C4 Hf1 Ta1 W2 in C2/m, (001) biaxial strain, ε = -0.8% by DFT (PBEsol) => volume 10.7 Å³ per atom
Co2 Sc3 Zn1 in P4/mmm, spin-polarized, FM by r2SCAN meta-GGA => volume 16.6 Å³ per atom
NbMoTe4 in P-3m1 by rev-vdW-DF2 => volume 25.9 Å³ per atom
Ti4InPbN2 in P-6m2, -1.2% biaxial strain in the (0001) plane by MACE-MPA-0 (machine-learned potential) => volume 14.7 Å³ per atom
Cd3 Mg4 Mn1 S4 Te4 in Cm, [010] axis strained uniaxially by +1.5% by r2SCAN meta-GGA => volume 28.5 Å³ per atom
Co2 Ge4 Ni1 Pt1 in Pm by r2SCAN+rVV10 => volume 13.8 Å³ per atom
scandium antimonide in P63/mmc, initial structure: wurtzite by vdW-DF2 => volume 33.6 Å³ per atom; vs measured: ScSb (Fm-3m): volume 24.87 Å³/atom (diffraction)
V6Ga2C in I4/mmm by PET-OMat-S (machine-learned potential) => volume 13.0 Å³ per atom
As2 K1 Mg4 P1 in P4/mmm, external pressure of 3 GPa by DFT (PBEsol) => volume 22.2 Å³ per atom
Ba1 Pb1 Te2 in P4/mmm by r2SCAN meta-GGA => volume 39.7 Å³ per atom
magnesium antimonate in P-31m by r2SCAN meta-GGA => volume 11.6 Å³ per atom; vs measured: MgSb2O6 (P42/mnm): volume 10.97 Å³/atom (diffraction)
CdGaSbS in R3m by r2SCAN meta-GGA => volume 27.2 Å³ per atom
silicon tetrafluoride in C2/c by CHGNet 0.3.0+D3(BJ) (machine-learned potential) => volume 14.9 Å³ per atom; vs measured: SiF4 (I-43m): volume 15.83 Å³/atom (diffraction)
NbTe in P63/mmc by DFT (PBEsol) => volume 22.8 Å³ per atom
tungsten in Im-3m by r2SCAN meta-GGA => volume 16.0 Å³ per atom; vs measured: volume 15.85 Å³/atom (298 K, diffraction)
Ge1 Nb1 Ru1 in P-6m2 by DFT (PBEsol) => volume 15.1 Å³ per atom
AuNCO in Pm by rev-vdW-DF2 => volume 14.5 Å³ per atom
Mo2 O7 Y2 in Fd-3m, [001] axis strained uniaxially by -0.8% by r2SCAN meta-GGA => volume 12.3 Å³ per atom; vs measured: unstrained Mo2 O7 Y2 (Fd-3m): volume 12.17 Å³/atom (diffraction)
tantalum diarsenide in C2/m by DFT (PBEsol) => volume 17.7 Å³ per atom
Ga6 Ta5 in Cmmm by DFT (PBEsol) => volume 16.1 Å³ per atom
Sn2S3Te in P3m1 by DFT-LDA => volume 23.5 Å³ per atom
Cd1 Hg1 Mg4 S6 in P1 by B3LYP => volume 24.3 Å³ per atom
Fe3 Si2 W1 in P4/mmm, external pressure of 12 GPa by PET-OMAD-S (machine-learned potential) => volume 10.6 Å³ per atom
I2 Li5 N1 in Immm by LAK => volume 21.0 Å³ per atom